Simulation summary

crystal  space group  system  method  remark  result  measured
AlB2-type chromium diboride  -  biaxial ε∥ = +1%, (0001) plane  PBEsol  -  electronic density of states near the Fermi level (within about 0.2 eV) 0.858 states/eV per atom; ⟨vF⟩ 2.745 10⁵ m/s; spin polarization around the Fermi energy 50.88 %; largest single-site spin moment (m_max) 0.422 μ_B; strain energy per atom 1.013 meV atom⁻¹; average in-plane stress (σxx + σyy)/2 (tensile > 0) 3.050 GPa  unstrained CrB2 (hexagonal C32 (AlB2-type), P6/mmm): ordered moment = 0.5 μB (single crystal, for Cr, neutron scattering)
Rb2NaFeBr6  Fm-3m  -  mBEEF  not the ground state  ΔHf -1.5 eV atom⁻¹  -
rhombohedral PbZrSr2O6  R3, no. 146  -  r²SCAN  doubtful  orientationally averaged effective hole mass (harmonic average) 1.155 mₑ  -
tetragonal InIr4Ca2Si3  P-4m2, no. 115  -  PBEsol  -  ΔHf -0.7 eV atom⁻¹  -
NpSeO5  -  free-standing 2D crystal  HISS  -  calculated band gap 4.8 eV  -
hexagonal Hf5Sb4  P63/mcm, no. 193  -  MACE-MPA-0 (machine-learned potential)  -  Hill shear modulus 39.70 GPa; Hill-averaged Young's modulus 106.8 GPa; C11 181.3 GPa; C12 96.64 GPa; C13 70.63 GPa; C33 198.9 GPa  -
monoclinic C6H3Cl3  C2/c, no. 15  -  HSE06+D3  -  average volume per atom 15 A^3/atom  -
Ta2Mo2S7Te  P3m1  -1% uniaxial strain along [1-100]  HSE06+D3(BJ)  -  electronic density of states near the Fermi level (within about 0.4 eV) 0.272 states/eV per atom  -
tetragonal InMnNb2  P4/mmm, no. 123  -  revTPSS  -  electronic density of states near the Fermi level (within about 0.2 eV) 0.731 states/eV per atom; ⟨vF⟩ 3.667 10⁵ m/s  -
monoclinic Hg2Cs2S3  C2/m, no. 12  -  HSE06  -  ΔHf -0.7 eV atom⁻¹  -
MnCoNi2  C2/m  -  PET-OMat-S (machine-learned potential)  -  ΔHf 0.0 eV atom⁻¹  -
trigonal RhNaS2  P-3m1, no. 164  -  r²SCAN  -  orientationally averaged effective hole mass (harmonic average) 1.350 mₑ; Hill shear modulus 41.34 GPa; Hill-averaged Young's modulus 104.9 GPa; C11 161.1 GPa; C12 56.39 GPa  -